Relaxed structures from a DFT study of Se on O's site in HfZrO4 (Cmmm)

They can include metastable forms and reference structures, such as a clean host or a free molecule. Learned potentials proposed many of the starting structures, and made any amorphous part.

A periodic cell (Hf12O47SeZr12, charge +2), relaxed in HSE06 with forces of up to 0.14 eV/Å left:
72
Lattice="6.855 -6.8707 0 -6.855 -6.8707 0 0 0 -9.7154" pbc="T T T"
O -2.101 -6.825 -9.706
Hf 3.333 -3.406 -9.706
O -1.285 -3.334 -9.694
O -1.226 -10.567 -9.456
Se -0.846 -12.061 -8.463
O -3.405 -8.951 -8.118
O 3.127 -9.001 -8.055
O -0.012 -8.052 -8.096
Zr -3.435 -6.836 -8.101
Zr 3.428 -6.849 -8.112
O -0.001 -5.468 -8.088
O -3.41 -4.736 -8.104
O 3.27 -4.736 -8.084
Zr 0.086 -3.43 -8.066
O 0.032 -1.261 -8.084
Zr 0.509 -9.915 -7.992
Hf -3.332 -10.247 -6.475
O -1.246 -10.095 -6.504
O 4.762 -7.01 -6.478
O -4.806 -6.849 -6.488
O -2.108 -6.844 -6.481
O 2.076 -6.846 -6.483
O -1.266 -3.369 -6.482
Hf -0.02 -6.777 -6.431
Hf -3.319 -3.441 -6.439
O 1.375 -3.358 -6.448
O 1.425 -10.352 -6.314
Hf 0.001 -0.218 -6.314
O -0.067 -12.436 -4.94
Zr -0.089 -10.314 -4.868
O 0.015 -8.196 -4.874
Zr -3.438 -6.874 -4.851
Zr 3.402 -6.881 -4.866
O -3.371 -4.781 -4.872
O 3.513 -4.754 -4.889
O -3.418 -8.978 -4.821
O 3.451 -8.987 -4.834
O -0.002 -5.547 -4.807
Zr 0.071 -3.495 -4.829
O 0.036 -1.368 -4.771
O -1.322 -3.47 -3.266
Hf -0.028 -13.629 -3.242
O 1.326 -10.381 -3.226
O -1.305 -10.337 -3.193
Hf -0.01 -6.969 -3.227
O -2.096 -6.89 -3.243
O 2.07 -6.893 -3.249
O -4.769 -6.806 -3.234
O 4.747 -6.836 -3.248
Hf -3.417 -3.467 -3.249
O 1.367 -3.498 -3.217
Hf 3.451 -3.476 -3.221
O 0.003 -1.399 -1.822
O 3.375 -9.006 -1.676
O -0.012 -5.554 -1.655
Zr -0.042 -3.501 -1.671
O -0.025 -12.463 -1.58
Zr 0.097 -10.352 -1.65
O -3.344 -8.99 -1.599
Zr -3.414 -6.861 -1.628
Zr 3.411 -6.901 -1.63
O -3.372 -4.763 -1.584
O 3.475 -4.773 -1.562
O -0.042 -8.244 -1.549
Hf 0.032 -0.318 -0.165
O 4.7 -7.224 -0.061
O 1.402 -10.291 -0.043
O -4.793 -6.919 -0.018
Hf -0.014 -6.775 -0.021
O 2.07 -6.825 -0.003
Hf -3.346 -3.387 -0.018
O 1.322 -3.338 -0.043

A periodic cell (Hf12O47SeZr12, charge +1, net moment 1 μB), relaxed in HSE06 with forces of up to 0.11 eV/Å left:
72
Lattice="6.855 -6.8707 0 -6.855 -6.8707 0 0 0 -9.7154" pbc="T T T"
O 2.075 -6.825 -9.7
Se -0.514 -12.267 -8.1
Zr 0.215 -9.873 -8.097
O -3.462 -8.964 -8.099
O 3.332 -8.99 -8.098
O -0.074 -7.976 -8.099
Zr -3.444 -6.86 -8.099
Zr 3.42 -6.903 -8.098
O -0.001 -5.486 -8.099
O -3.419 -4.763 -8.099
O 3.592 -4.779 -8.099
Zr 0.09 -3.466 -8.099
O 0.07 -1.383 -8.099
Hf -3.351 -10.265 -6.471
O 1.372 -10.264 -6.476
O -1.289 -10.08 -6.48
O -4.807 -6.904 -6.481
O -2.117 -6.836 -6.475
O 2.075 -6.825 -6.497
Hf -3.368 -3.434 -6.466
O -1.29 -3.389 -6.477
O 1.371 -3.437 -6.453
O 4.743 -7.081 -6.448
Hf -0.024 -6.76 -6.427
Hf 0.006 -0.325 -6.341
O -0.031 -12.464 -4.928
Zr -0.009 -10.343 -4.883
O 0.033 -8.196 -4.894
Zr 3.41 -6.885 -4.859
O -3.423 -4.774 -4.88
O 3.506 -4.772 -4.894
O -3.439 -8.978 -4.835
O 3.41 -8.993 -4.84
Zr -3.443 -6.871 -4.849
O -0.025 -5.55 -4.803
Zr 0.017 -3.498 -4.825
O 0.011 -1.407 -4.689
Hf -0.026 -13.629 -3.242
O -1.311 -10.32 -3.241
O 1.319 -10.347 -3.241
Hf -0.009 -6.982 -3.241
O -2.107 -6.903 -3.24
O 2.079 -6.874 -3.242
O -4.777 -6.806 -3.241
O 4.744 -6.849 -3.241
Hf -3.442 -3.453 -3.241
O -1.336 -3.491 -3.24
O 1.366 -3.53 -3.242
Hf 3.444 -3.47 -3.241
O 0.016 -1.407 -1.793
O -0.023 -5.551 -1.679
Zr 0.02 -3.499 -1.656
O -0.032 -12.466 -1.554
Zr -0.009 -10.343 -1.597
O -3.441 -8.978 -1.647
O 3.407 -8.993 -1.643
O 0.033 -8.196 -1.589
Zr -3.447 -6.871 -1.632
Zr 3.406 -6.883 -1.624
O -3.423 -4.774 -1.602
O 3.505 -4.772 -1.588
Hf -0.025 -6.76 -0.056
Hf 0.001 -0.324 -0.141
Hf -3.35 -10.265 -0.011
O 1.371 -10.264 -0.004
O -1.291 -10.08 -0.004
O 4.742 -7.084 -0.036
O -4.809 -6.903 -0.001
O -2.117 -6.837 -0.007
Hf -3.368 -3.434 -0.016
O -1.29 -3.387 -0.005
O 1.371 -3.437 -0.028

A periodic cell (Hf12O47SeZr12), relaxed in HSE06 with forces of up to 0.12 eV/Å left:
72
Lattice="6.855 -6.8707 0 -6.855 -6.8707 0 0 0 -9.7154" pbc="T T T"
O 1.349 -10.252 -9.714
O 2.129 -6.832 -9.676
Se -0.695 -12.329 -8.099
Zr 0.143 -9.975 -8.097
O 3.383 -8.956 -8.098
O -3.439 -8.936 -8.099
O -0.057 -8.035 -8.099
Zr -3.376 -6.83 -8.099
Zr 3.628 -6.82 -8.098
O 0.025 -5.505 -8.099
O -3.429 -4.738 -8.099
O 3.343 -4.717 -8.099
Zr 0.066 -3.476 -8.099
O 0.089 -1.397 -8.099
O 1.349 -10.252 -6.482
Hf 3.463 -10.255 -6.475
Hf -3.397 -10.249 -6.476
O -4.756 -6.913 -6.48
O -2.073 -6.836 -6.471
O 2.129 -6.831 -6.522
O -1.31 -3.406 -6.48
O -1.33 -10.075 -6.448
O 4.757 -7.194 -6.358
Hf 0.054 -6.798 -6.442
O 1.335 -3.392 -6.44
Hf 0.062 -0.282 -6.37
O -0.009 -12.456 -4.923
Zr -0.025 -10.346 -4.882
O 0.055 -8.198 -4.877
Zr -3.416 -6.865 -4.854
Zr 3.407 -6.894 -4.863
O -3.427 -4.773 -4.901
O 3.487 -4.768 -4.903
O -3.462 -8.97 -4.818
O 3.365 -9.007 -4.81
O 0.005 -5.552 -4.829
Zr -0.009 -3.487 -4.83
O 0.026 -1.397 -4.704
Hf -0.022 -13.647 -3.242
O 1.3 -10.372 -3.24
O -1.33 -10.319 -3.241
Hf 0.008 -6.955 -3.241
O -2.083 -6.884 -3.241
O 2.08 -6.87 -3.241
O -4.755 -6.79 -3.241
O 4.754 -6.837 -3.241
Hf -3.471 -3.486 -3.241
O -1.358 -3.496 -3.24
O 1.344 -3.534 -3.241
Hf 3.422 -3.476 -3.242
O 0.029 -1.398 -1.779
O -3.462 -8.97 -1.664
O 3.364 -9.007 -1.672
O 0.006 -5.552 -1.653
Zr -0.009 -3.487 -1.651
O -0.01 -12.458 -1.56
Zr -0.025 -10.346 -1.597
O 0.055 -8.198 -1.605
Zr -3.417 -6.865 -1.628
Zr 3.406 -6.892 -1.619
O -3.427 -4.773 -1.581
O 3.486 -4.767 -1.579
O 4.758 -7.194 -0.125
Hf 0.06 -0.283 -0.113
Hf 3.463 -10.254 -0.008
Hf -3.397 -10.248 -0.007
O -1.332 -10.076 -0.034
O -4.757 -6.912 -0.002
O -2.073 -6.836 -0.011
Hf 0.053 -6.799 -0.04
O -1.31 -3.405 -0.002
O 1.335 -3.392 -0.042

A periodic cell (Hf12O47SeZr12, charge +6), relaxed in DD-RSH-CAM with forces of up to 0.13 eV/Å left:
72
Lattice="6.855 -6.8707 0 -6.855 -6.8707 0 0 0 -9.7154" pbc="T T T"
O 1.272 -3.452 -9.697
Hf 3.338 -3.351 -9.71
O -1.346 -10.262 -9.584
O -4.761 -6.779 -9.646
O 4.854 -6.846 -9.624
Zr 0.142 -9.985 -8.186
Zr 3.323 -6.883 -8.194
O 3.396 -4.758 -8.173
Zr -0.244 -3.535 -8.196
O 3.326 -8.94 -8.073
O 0.091 -8.089 -8.07
Zr -3.214 -6.707 -8.135
O -0.048 -5.534 -8.148
O -3.291 -4.682 -8.136
O 0.154 -1.382 -8.096
O -3.707 -8.911 -7.871
O -1.294 -10.855 -6.581
Se -0.693 -12.492 -6.49
O 1.255 -10.407 -6.498
Hf 3.394 -10.29 -6.473
O -1.983 -6.847 -6.481
Hf 0.072 -6.71 -6.461
O 2.159 -6.727 -6.476
O -4.572 -6.571 -6.495
Hf 3.323 -3.695 -6.475
O 1.256 -3.487 -6.496
O -1.377 -3.401 -6.475
Hf 1.382 -1.413 -6.529
O 4.797 -6.543 -6.419
O -3.69 -8.916 -5.098
O -0.2 -12.339 -4.906
O 3.313 -8.94 -4.883
O 0.074 -8.151 -4.916
O 0.184 -1.408 -4.925
Zr -3.242 -6.717 -4.83
O -0.024 -5.554 -4.791
O -3.335 -4.683 -4.817
O 3.427 -4.744 -4.777
Zr -0.195 -3.536 -4.78
Zr 0.165 -10.107 -4.715
Zr 3.304 -6.878 -4.736
O -1.336 -10.191 -3.307
O 4.793 -6.918 -3.29
O -4.741 -6.793 -3.318
O 1.295 -3.463 -3.277
Hf 0.049 -0.096 -3.305
O 1.298 -10.326 -3.164
Hf -3.496 -10.195 -3.247
Hf 3.424 -10.223 -3.187
O -2.073 -6.923 -3.194
Hf 0.005 -6.937 -3.179
O 2.117 -6.834 -3.156
O -1.361 -3.363 -3.185
O 0.088 -1.37 -1.705
O -0.041 -12.501 -1.642
Zr -0.175 -10.407 -1.589
O -3.519 -8.916 -1.608
O 3.424 -8.892 -1.605
O 0.013 -8.251 -1.59
Zr -3.496 -6.805 -1.627
Zr 3.567 -6.778 -1.613
O -0.008 -5.568 -1.648
O -3.442 -4.707 -1.622
O 3.485 -4.652 -1.622
Zr 0.072 -3.519 -1.642
Hf 3.399 -10.236 -0.05
O -2.064 -6.901 -0.061
Hf 0.022 -6.856 -0.081
O 2.133 -6.822 -0.053
O -1.369 -3.344 -0.095
Hf 0.067 -0.225 -0.141
O 1.284 -10.373 -0.005

A periodic cell (Hf12O47SeZr12, charge +5, net moment 1 μB), relaxed in DD-RSH-CAM with forces of up to 0.15 eV/Å left:
72
Lattice="6.855 -6.8707 0 -6.855 -6.8707 0 0 0 -9.7154" pbc="T T T"
O 1.249 -10.39 -9.674
O -4.758 -6.775 -9.654
O 1.258 -3.464 -9.709
O -1.38 -10.251 -9.634
O 4.867 -6.842 -9.639
Zr 3.342 -6.86 -8.185
Zr -0.226 -3.548 -8.184
Zr 0.005 -10.013 -8.106
O 3.367 -8.92 -8.082
O 0.096 -8.103 -8.077
Zr -3.219 -6.705 -8.131
O -0.035 -5.551 -8.144
O -3.312 -4.68 -8.128
O 3.441 -4.737 -8.148
O 0.167 -1.392 -8.114
O -3.731 -8.877 -7.892
Se -0.478 -12.908 -6.492
O 1.274 -10.381 -6.499
O -1.331 -10.309 -6.494
Hf 3.369 -10.262 -6.476
O -1.977 -6.845 -6.484
O 2.172 -6.761 -6.477
Hf 0.086 -6.741 -6.46
O -4.564 -6.574 -6.49
Hf 3.504 -3.615 -6.473
O 1.263 -3.475 -6.496
O -1.38 -3.406 -6.481
Hf 1.396 -1.442 -6.513
O 4.824 -6.632 -6.449
O -3.723 -8.881 -5.075
O -0.21 -12.361 -4.929
O 3.357 -8.92 -4.878
O 0.087 -8.145 -4.898
O 0.192 -1.424 -4.892
Zr 0.011 -10.123 -4.807
Zr -3.233 -6.708 -4.834
O -0.021 -5.564 -4.801
O -3.337 -4.679 -4.829
O 3.444 -4.73 -4.796
Zr -0.2 -3.548 -4.79
Zr 3.332 -6.855 -4.747
O -1.38 -10.197 -3.271
O 4.804 -6.898 -3.276
O -4.732 -6.777 -3.314
O 1.272 -3.486 -3.267
Hf 0.063 -0.077 -3.297
O 1.261 -10.345 -3.227
Hf 3.364 -10.227 -3.204
O -2.063 -6.916 -3.192
Hf 0.022 -6.942 -3.188
O 2.13 -6.825 -3.17
O -1.387 -3.389 -3.192
Hf 3.333 -3.341 -3.236
O 0.084 -1.379 -1.715
O -0.022 -12.51 -1.638
Zr -0.118 -10.391 -1.599
O -3.543 -8.912 -1.61
O 3.39 -8.896 -1.607
O 0.042 -8.252 -1.597
Zr -3.483 -6.801 -1.628
Zr 3.563 -6.79 -1.615
O -0.006 -5.582 -1.64
O -3.467 -4.704 -1.621
O 3.443 -4.666 -1.619
Zr 0.02 -3.538 -1.643
Hf 0.077 -0.239 -0.155
O -2.06 -6.9 -0.059
Hf 0.032 -6.878 -0.071
O -1.388 -3.36 -0.079
Hf 3.352 -10.239 -0.035
O 2.143 -6.812 -0.044
Hf 3.325 -3.358 -0.001

A periodic cell (Hf12O47SeZr12, charge +4), relaxed in DD-RSH-CAM with forces of up to 0.23 eV/Å left:
72
Lattice="6.855 -6.8707 0 -6.855 -6.8707 0 0 0 -9.7154" pbc="T T T"
O 1.244 -10.398 -9.656
O -4.75 -6.766 -9.664
O 4.868 -6.836 -9.659
O -1.392 -10.254 -9.641
Zr 3.389 -6.842 -8.163
Zr -0.213 -3.569 -8.184
O 0.167 -1.445 -8.195
Zr -0.034 -10.088 -8.071
O 3.384 -8.914 -8.087
O 0.086 -8.153 -8.087
Zr -3.218 -6.726 -8.128
O -0.017 -5.576 -8.129
O -3.322 -4.681 -8.121
O 3.429 -4.709 -8.131
O -3.746 -8.852 -7.92
Se -0.404 -12.965 -6.577
O 1.279 -10.341 -6.48
Hf 3.367 -10.252 -6.473
O -1.375 -10.166 -6.457
O -1.964 -6.859 -6.486
Hf 0.097 -6.804 -6.461
O 2.176 -6.789 -6.48
O -4.527 -6.582 -6.487
O 4.809 -6.62 -6.479
Hf 3.472 -3.539 -6.471
O -1.379 -3.401 -6.483
O 1.238 -3.419 -6.494
Hf 1.273 -1.36 -6.499
O -0.208 -12.352 -4.966
O -3.742 -8.854 -5.035
O 3.382 -8.913 -4.868
O 0.088 -8.161 -4.873
Zr -0.022 -10.159 -4.805
Zr 3.389 -6.835 -4.78
Zr -3.219 -6.722 -4.836
O -0.011 -5.584 -4.818
O -3.337 -4.678 -4.833
O 3.429 -4.705 -4.812
Zr -0.197 -3.564 -4.789
O 0.188 -1.474 -4.796
Hf -6.79 -6.903 -3.317
O 4.812 -6.877 -3.269
O -4.723 -6.753 -3.314
O 1.27 -3.533 -3.253
O 1.26 -10.348 -3.224
O -1.391 -10.206 -3.247
Hf 3.355 -10.227 -3.207
O -2.047 -6.91 -3.187
Hf 0.048 -6.942 -3.189
O 2.149 -6.817 -3.195
O -1.395 -3.423 -3.19
Hf 3.322 -3.34 -3.237
O 0.083 -1.375 -1.729
O -0.012 -12.491 -1.642
Zr -0.109 -10.386 -1.588
O -3.555 -8.908 -1.611
O 3.386 -8.898 -1.608
O 0.064 -8.254 -1.598
Zr -3.472 -6.798 -1.631
Zr 3.543 -6.786 -1.617
O 0.001 -5.59 -1.629
O -3.472 -4.705 -1.617
O 3.437 -4.666 -1.616
Zr 0.007 -3.537 -1.642
Hf 0.077 -0.229 -0.172
O -2.049 -6.898 -0.06
Hf 0.052 -6.896 -0.057
O -1.396 -3.39 -0.075
Hf 3.343 -10.238 -0.026
O 2.154 -6.808 -0.031
O 1.258 -3.5 -0.005
Hf 3.316 -3.357 -0.001

A periodic cell (Hf12O47SeZr12, charge +3, net moment 1 μB), relaxed in DD-RSH-CAM with forces of up to 0.18 eV/Å left:
72
Lattice="6.855 -6.8707 0 -6.855 -6.8707 0 0 0 -9.7154" pbc="T T T"
O 4.833 -6.854 -9.682
Hf 3.308 -3.371 -9.713
O 1.246 -10.393 -9.648
O -1.402 -10.249 -9.643
O -4.747 -6.762 -9.647
Zr 3.375 -6.843 -8.171
Zr -0.221 -3.605 -8.18
O 0.179 -1.543 -8.246
Zr -0.053 -10.096 -8.074
O 3.389 -8.92 -8.091
O 0.08 -8.157 -8.098
Zr -3.207 -6.735 -8.122
O 0.002 -5.601 -8.105
O -3.323 -4.689 -8.114
O 3.417 -4.705 -8.121
O -3.744 -8.852 -7.934
Se -0.411 -12.895 -6.868
O 4.818 -6.588 -6.562
O 1.282 -10.331 -6.491
Hf 3.363 -10.255 -6.471
O -1.39 -10.114 -6.454
O -1.964 -6.857 -6.475
O 2.184 -6.806 -6.473
O -4.517 -6.6 -6.492
Hf 3.467 -3.516 -6.467
O -1.382 -3.427 -6.478
O 1.242 -3.398 -6.484
Hf 1.221 -1.333 -6.535
Hf 0.102 -6.858 -6.435
O -3.728 -8.854 -5.018
O 3.415 -8.909 -4.882
O 0.084 -8.18 -4.861
Zr -0.027 -10.268 -4.804
Zr 3.439 -6.824 -4.797
Zr -3.231 -6.733 -4.823
O -0.001 -5.587 -4.822
O -3.373 -4.68 -4.826
O 3.448 -4.699 -4.812
Zr -0.178 -3.565 -4.79
O 0.159 -1.453 -4.839
O -0.138 -12.284 -4.684
Hf -6.79 -6.869 -3.342
O 4.802 -6.913 -3.253
O -4.705 -6.794 -3.292
O 1.273 -3.507 -3.256
O 1.274 -10.267 -3.193
Hf -3.516 -10.196 -3.231
O -1.402 -10.153 -3.216
Hf 3.352 -10.214 -3.21
Hf 0.054 -6.967 -3.2
O -2.046 -6.906 -3.182
O 2.161 -6.824 -3.232
O -1.393 -3.421 -3.198
O 0.072 -1.375 -1.666
O -0.008 -12.473 -1.617
Zr -0.103 -10.378 -1.591
O -3.563 -8.91 -1.594
O 3.389 -8.904 -1.595
O 0.067 -8.242 -1.581
Zr -3.48 -6.799 -1.62
Zr 3.529 -6.793 -1.631
O 0.008 -5.584 -1.646
O -3.484 -4.704 -1.625
O 3.439 -4.669 -1.625
Zr 0.007 -3.51 -1.64
O -2.047 -6.885 -0.059
Hf 0.05 -6.873 -0.061
O -1.404 -3.444 -0.074
Hf 0.057 -0.191 -0.136
Hf 3.338 -10.249 -0.023
O 2.142 -6.801 -0.043
O 1.261 -3.56 -0.009

A periodic cell (Hf12O47SeZr12, charge +2), relaxed in DD-RSH-CAM with forces of up to 0.20 eV/Å left:
72
Lattice="6.855 -6.8707 0 -6.855 -6.8707 0 0 0 -9.7154" pbc="T T T"
O -2.105 -6.829 -9.708
Hf 3.322 -3.412 -9.705
O -1.287 -3.347 -9.697
O -1.221 -10.575 -9.458
Se -0.828 -12.046 -8.463
O -3.406 -8.957 -8.116
O 3.161 -9.007 -8.057
O -0.004 -8.042 -8.094
Zr 3.425 -6.853 -8.112
Zr -3.431 -6.843 -8.1
O -0.003 -5.468 -8.09
O -3.413 -4.74 -8.101
O 3.279 -4.735 -8.085
Zr 0.073 -3.43 -8.067
O 0.029 -1.252 -8.087
Zr 0.507 -9.902 -7.989
Hf -3.34 -10.25 -6.474
O -1.247 -10.094 -6.488
O 4.757 -6.998 -6.474
O -4.801 -6.853 -6.489
O -2.111 -6.842 -6.48
O 2.082 -6.848 -6.484
O -1.265 -3.377 -6.48
O 1.364 -3.366 -6.454
Hf -0.019 -6.776 -6.43
Hf -3.322 -3.442 -6.436
O 1.42 -10.33 -6.314
Hf -0.001 -0.21 -6.316
O -0.057 -12.437 -4.928
Zr -0.09 -10.309 -4.864
O 0.01 -8.189 -4.871
Zr 3.402 -6.881 -4.865
O -3.381 -4.781 -4.868
O 3.502 -4.751 -4.885
O -3.423 -8.982 -4.824
O 3.456 -8.99 -4.833
Zr -3.438 -6.878 -4.849
O -0.002 -5.547 -4.811
Zr 0.076 -3.494 -4.83
O 0.029 -1.367 -4.782
O 2.074 -6.895 -3.25
O -1.315 -3.477 -3.265
Hf -0.026 -13.642 -3.241
O 1.326 -10.368 -3.222
O -1.3 -10.333 -3.191
Hf -0.007 -6.965 -3.228
O -2.101 -6.892 -3.242
O -4.764 -6.818 -3.237
O 4.745 -6.838 -3.249
Hf -3.411 -3.463 -3.247
O 1.361 -3.497 -3.217
Hf 3.454 -3.473 -3.22
O -0.002 -1.404 -1.816
Zr 0.104 -10.349 -1.654
O 3.387 -9.011 -1.673
O -0.014 -5.556 -1.65
Zr -0.041 -3.502 -1.671
O -0.011 -12.461 -1.597
O -3.355 -8.995 -1.597
O -0.039 -8.238 -1.555
Zr -3.415 -6.866 -1.63
Zr 3.412 -6.905 -1.631
O -3.385 -4.766 -1.589
O 3.467 -4.771 -1.564
Hf 0.034 -0.318 -0.175
O 4.694 -7.209 -0.068
O 1.396 -10.269 -0.041
O -4.787 -6.925 -0.016
Hf -0.012 -6.778 -0.022
O 2.074 -6.828 -0.004
Hf -3.348 -3.396 -0.019
O 1.315 -3.347 -0.037

A periodic cell (Hf12O47SeZr12, charge +1, net moment 1 μB), relaxed in DD-RSH-CAM with forces of up to 0.12 eV/Å left:
72
Lattice="6.855 -6.8707 0 -6.855 -6.8707 0 0 0 -9.7154" pbc="T T T"
O 1.364 -10.247 -9.713
O 2.08 -6.829 -9.702
Se -0.515 -12.263 -8.099
Zr 0.204 -9.861 -8.097
O -3.454 -8.968 -8.099
O 3.339 -8.992 -8.098
O -0.065 -7.97 -8.099
Zr -3.445 -6.862 -8.099
Zr 3.416 -6.906 -8.098
O 0 -5.486 -8.099
O -3.423 -4.763 -8.099
O 3.588 -4.779 -8.099
Zr 0.083 -3.468 -8.099
O 0.063 -1.385 -8.099
Hf -3.353 -10.267 -6.47
O 1.365 -10.246 -6.482
O -1.288 -10.084 -6.471
O -4.803 -6.915 -6.479
O -2.121 -6.836 -6.476
O 2.08 -6.829 -6.495
Hf -3.371 -3.434 -6.467
O -1.288 -3.393 -6.474
O 1.362 -3.434 -6.457
O 4.739 -7.074 -6.448
Hf -0.024 -6.759 -6.428
Hf 0.007 -0.326 -6.342
O -0.024 -12.472 -4.919
Zr -0.006 -10.341 -4.882
O 0.028 -8.188 -4.889
Zr 3.413 -6.886 -4.858
O -3.425 -4.772 -4.88
O 3.499 -4.769 -4.891
O -3.438 -8.98 -4.837
O 3.414 -8.997 -4.84
Zr -3.44 -6.871 -4.849
O -0.021 -5.549 -4.809
Zr 0.018 -3.501 -4.824
O 0.01 -1.409 -4.699
Hf -0.023 -13.641 -3.241
O -1.305 -10.323 -3.241
O 1.317 -10.343 -3.241
Hf -0.005 -6.972 -3.241
O -2.109 -6.9 -3.241
O 2.087 -6.878 -3.242
O 4.742 -6.851 -3.241
O -4.769 -6.815 -3.241
Hf -3.442 -3.453 -3.241
O -1.329 -3.493 -3.24
O 1.361 -3.525 -3.241
Hf 3.445 -3.467 -3.241
O 0.014 -1.409 -1.784
O -0.019 -5.55 -1.673
Zr 0.02 -3.501 -1.657
O -0.025 -12.473 -1.563
Zr -0.006 -10.341 -1.598
O -3.439 -8.98 -1.645
O 3.411 -8.996 -1.643
O 0.029 -8.189 -1.593
Zr -3.443 -6.871 -1.632
Zr 3.41 -6.884 -1.624
O -3.426 -4.772 -1.601
O 3.498 -4.769 -1.591
Hf -0.024 -6.76 -0.055
Hf 0.002 -0.326 -0.141
Hf -3.352 -10.267 -0.012
O -1.29 -10.084 -0.012
O 4.738 -7.076 -0.035
O -4.804 -6.914 -0.003
O -2.121 -6.836 -0.006
Hf -3.372 -3.434 -0.015
O -1.289 -3.392 -0.009
O 1.362 -3.434 -0.025

A periodic cell (Hf12O47SeZr12), relaxed in DD-RSH-CAM with forces of up to 0.17 eV/Å left:
72
Lattice="6.855 -6.8707 0 -6.855 -6.8707 0 0 0 -9.7154" pbc="T T T"
O 1.344 -10.237 -9.709
O 2.127 -6.833 -9.685
Se -0.69 -12.325 -8.098
Zr 0.136 -9.964 -8.097
O 3.391 -8.964 -8.098
O -3.434 -8.942 -8.099
O -0.051 -8.028 -8.099
Zr -3.384 -6.835 -8.099
Zr 3.608 -6.825 -8.098
O 0.024 -5.504 -8.099
O -3.429 -4.741 -8.099
O 3.349 -4.716 -8.099
Zr 0.062 -3.477 -8.099
O 0.083 -1.4 -8.099
Hf -3.396 -10.252 -6.475
Hf 3.463 -10.26 -6.475
O 1.345 -10.237 -6.487
O -4.754 -6.923 -6.475
O -2.082 -6.836 -6.474
O 2.127 -6.832 -6.514
O -1.306 -3.409 -6.477
O -1.326 -10.077 -6.44
O 4.748 -7.179 -6.364
Hf 0.048 -6.796 -6.442
O 1.33 -3.394 -6.443
Hf 0.06 -0.283 -6.371
O -0.003 -12.462 -4.914
Zr -0.02 -10.344 -4.882
O 0.05 -8.191 -4.874
Zr -3.415 -6.865 -4.853
Zr 3.41 -6.895 -4.862
O -3.427 -4.772 -4.897
O 3.482 -4.765 -4.899
O -3.458 -8.972 -4.821
O 3.372 -9.01 -4.814
O 0.005 -5.551 -4.832
Zr -0.005 -3.488 -4.83
O 0.023 -1.397 -4.712
Hf -0.021 -13.656 -3.242
O 1.3 -10.366 -3.241
O -1.321 -10.321 -3.241
O -2.086 -6.883 -3.241
Hf 0.01 -6.948 -3.241
O 2.086 -6.874 -3.241
O -4.749 -6.799 -3.241
O 4.752 -6.841 -3.241
Hf -3.468 -3.482 -3.241
O -1.349 -3.496 -3.241
O 1.342 -3.528 -3.241
Hf 3.426 -3.472 -3.242
O 0.025 -1.398 -1.771
O -3.458 -8.972 -1.662
O 3.372 -9.01 -1.669
O 0.006 -5.551 -1.65
Zr -0.005 -3.489 -1.652
O -0.004 -12.464 -1.568
Zr -0.021 -10.345 -1.597
O 0.05 -8.191 -1.608
Zr -3.416 -6.865 -1.629
Zr 3.41 -6.894 -1.62
O -3.428 -4.771 -1.585
O 3.482 -4.765 -1.583
O 4.748 -7.18 -0.119
Hf 0.059 -0.284 -0.112
Hf -3.396 -10.251 -0.008
Hf 3.463 -10.259 -0.008
O -1.328 -10.078 -0.042
O -4.754 -6.923 -0.007
O -2.082 -6.836 -0.008
Hf 0.048 -6.797 -0.04
O -1.306 -3.408 -0.005
O 1.33 -3.394 -0.038

A periodic cell (Hf12O47SeZr12, charge +3, atomic moments summing to 0.7 μB), relaxed in r2SCAN with forces of up to 0.29 eV/Å left:
72
Lattice="6.855 -6.8707 0 -6.855 -6.8707 0 0 0 -9.7154" pbc="T T T"
O 1.287 -10.357 -9.699
O -4.528 -6.582 -9.702
O 1.247 -3.411 -9.707
Hf 1.235 -1.338 -9.653
O 4.832 -6.598 -9.624
Se -0.37 -12.899 -9.303
O -3.753 -8.855 -8.259
Zr -0.067 -10.119 -8.111
O 3.375 -8.927 -8.103
O 0.093 -8.161 -8.095
Zr -3.194 -6.74 -8.068
O -0.002 -5.608 -8.089
O -3.301 -4.683 -8.079
O 3.414 -4.699 -8.067
Zr 3.378 -6.842 -8.026
Zr -0.244 -3.605 -8.02
O 0.177 -1.53 -7.943
O -4.76 -6.743 -6.56
O 1.256 -10.42 -6.545
Hf 3.33 -10.251 -6.456
O -1.433 -10.241 -6.542
O 4.856 -6.845 -6.518
O 1.268 -3.564 -6.488
Hf 3.3 -3.361 -6.483
O -2.025 -6.898 -6.405
Hf 0.056 -6.878 -6.418
O 2.128 -6.793 -6.429
O -1.426 -3.431 -6.389
Hf 0.063 -0.181 -6.339
O -0.006 -12.477 -4.854
Zr -0.111 -10.384 -4.887
O -3.587 -8.908 -4.888
O 3.37 -8.904 -4.89
O 0.091 -8.244 -4.898
Zr -3.487 -6.791 -4.86
Zr 3.535 -6.784 -4.848
O 0.016 -5.593 -4.829
O -3.486 -4.694 -4.846
O 3.43 -4.657 -4.848
Zr 0.015 -3.512 -4.84
O 0.094 -1.375 -4.814
O 1.283 -10.268 -3.285
Hf 3.345 -10.203 -3.266
O -1.426 -10.137 -3.261
Hf 0.068 -6.971 -3.274
O -2.022 -6.917 -3.31
O -1.412 -3.401 -3.292
Hf -3.52 -10.178 -3.245
O 4.828 -6.936 -3.232
O -4.713 -6.793 -3.178
O 2.156 -6.816 -3.24
O 1.284 -3.5 -3.206
Hf -6.781 -6.878 -3.136
O -0.143 -12.294 -1.809
Zr -0.037 -10.272 -1.672
Zr 3.468 -6.822 -1.671
Zr -3.217 -6.738 -1.66
O -0.006 -5.591 -1.657
O -3.364 -4.675 -1.657
O 3.451 -4.689 -1.676
Zr -0.193 -3.561 -1.681
O 3.403 -8.914 -1.588
O 0.098 -8.18 -1.612
O 0.156 -1.434 -1.625
O -3.743 -8.857 -1.452
Hf 3.35 -10.262 -0.007
O -1.413 -10.121 -0.023
O -1.944 -6.881 -0.004
Hf 0.112 -6.86 -0.043
O 2.174 -6.798 -0.01
Hf 3.45 -3.528 -0.01
O -1.412 -3.408 -0.004
